compound; symmetry; system; lab value; method; remark; result
hexagonal Mg₃La₃NiPd₂; P6̄2m, No. 189; -; -; PET-OMat-S (machine-learned potential); -; lowest optical phonon frequency at Γ (imaginary shown as negative) 75.58 1/cm
orthorhombic ordered Ba₀.₅Ca₀.₅TiO₃; Amm2, No. 38; -; -; r²SCAN; -; "a 7.818 angstrom; lattice parameter b 5.578 angstrom; lattice parameter c 5.617 angstrom; theoretical density 5.004 g/cm³; mean nearest-neighbor separation 2.039 angstrom; minimum distance from Ca to its nearest neighbors 2.461 angstrom"
U2Rh2Sn; P4/mbm; +4.5% biaxial strain in the (001) plane; -; LDA; doubtful: the average over energy may be far from the value at the Fermi level itself, and can even change the other way; average DOS within approximately ±0.2 eV of the Fermi level 2.273 states/eV per atom
cubic PtO (platinum(II) oxide); Fm3̄m, No. 225; -; -; LDA; -; "average DOS within approximately ±0.2 eV of the Fermi level 0.589 states/eV per atom; Fermi-surface average of vF 7.736 10⁵ m/s"
tetragonal CaRuCuSi₂; I4̄m2, No. 119; -0.5% (001) biaxial strain; -; OFR2; -; volume 16 Å^3/atom
trigonal SrTiV₂O₈; P3̄m1, No. 164; +3.6% (112̄0) biaxial strain; -; HSE06; -; "a 5.604 angstrom; lattice parameter c 6.971 angstrom; theoretical density 3.302 g/cm³; mean nearest-neighbor separation 1.793 angstrom; minimum distance from V to its nearest neighbors 1.629 angstrom; maximum first-shell bond length around vanadium 1.745 angstrom"
trigonal ZnSnCl₆; P312, No. 149; -; -; GGA-PBEsol; -; "harmonic mean of the directional hole effective masses 0.895 m₀; Hill shear modulus 18.13 GPa; isotropic Young's modulus in the Voigt–Reuss–Hill (VRH) scheme 47.26 GPa; elastic stiffness constant C11 63.34 GPa; elastic stiffness constant C12 27.24 GPa"
tetragonal MnPtPdNi₅; P4/mmm, No. 123; -; -; PET-OMat-S (machine-learned potential); without LO-TO splitting; ω_max(Γ) 268 1/cm
Co4PdNi; P-6m2; -; -; HSE06; -; "average DOS within approximately ±0.2 eV of the Fermi level 0.292 states/eV per atom; spin polarization near the Fermi level -27.86 %; largest single-site spin moment (m_max) 2.309 μ_B"
SnS; P21/m; +3% biaxial strain in the (010) plane; unstrained SnS (Pnma): volume 24.31 Å³/atom (diffraction); GGA-PBEsol; -; volume 24 Å^3/atom
hexagonal TiNiGe; P6̄2m, No. 189; -; -; GGA-PBEsol; -; enthalpy of formation -0.7 eV per atom
Be3Zn3S4Te2; P3m1; -; -; GGA-PBEsol; -; volume 19 Å^3/atom
orthorhombic BaP₂O₄H₄; Ccce, No. 68; +0.5% uniaxial deformation along [001]; -; DD-r2SCANH; -; calculated Eg 8.3 eV
orthorhombic copper germanium selenide; -; under uniaxial strain of +2.25% in the [010] direction, other dimensions fixed; -; GGA-PBEsol; -; "average DOS within approximately ±0.2 eV of the Fermi level 0.153 states/eV per atom; strain energy Es 3.730 meV per atom; uniaxial normal stress (compression negative) 2.545 GPa"
CaRhN; P42/mmc; -; -; GGA-PBEsol; -; volume 16 Å^3/atom
orthorhombic BaBiCuS₂Se; Cmcm, No. 63; -; -; PET-OMat-S (machine-learned potential); -; volume 26 Å^3/atom
tetragonal YPt₂Ge₂; P4/nmm, No. 129; -; -; GGA-PBEsol; -; enthalpy of formation -0.9 eV per atom
monoclinic Na₂Se₅; C2/m, No. 12; -; -; r2SCAN+D3(BJ); -; volume 24 Å^3/atom
trigonal ordered Mo₀.₅W₀.₅S₁.₂₅Te₀.₇₅; P3m1, No. 156; -; -; r2SCAN+rVV10; -; enthalpy of formation -0.7 eV per atom
hexagonal CeNiAl; P6̄2m, No. 189; at the lattice parameters of CeNiCd; -; HSE06; -; calculated Eg 0.0 eV
tetragonal Ag₄InSnSb₂; P4̄m2, No. 115; -; -; PET-MAD-S 1.6 (machine-learned potential); -; "elastic stiffness constant C11 57.45 GPa; elastic stiffness constant C12 50.61 GPa; elastic stiffness constant C13 39.06 GPa; elastic stiffness constant C33 53.91 GPa; elastic stiffness constant C44 7.94 GPa"
orthorhombic Ta₂MoO₈; Cmm2, No. 35; shear strain of +6.75% between the [010] and [001] directions; -; SCAN; doubtful: the cells may differ in a second way, such as a distortion that only some of them made, so their differences needn't come from the stated change; "harmonic mean of the directional hole effective masses 2.199 m₀; strain energy Es 8.751 meV per atom"
tetragonal TiRh; -; -; volume 14.95 Å³/atom (diffraction); LDA; -; volume 14 Å^3/atom
trigonal CrCdO₆I; P3̄1c, No. 163; FM; -; HSE06; -; magnetic moment 0.3 μB/atom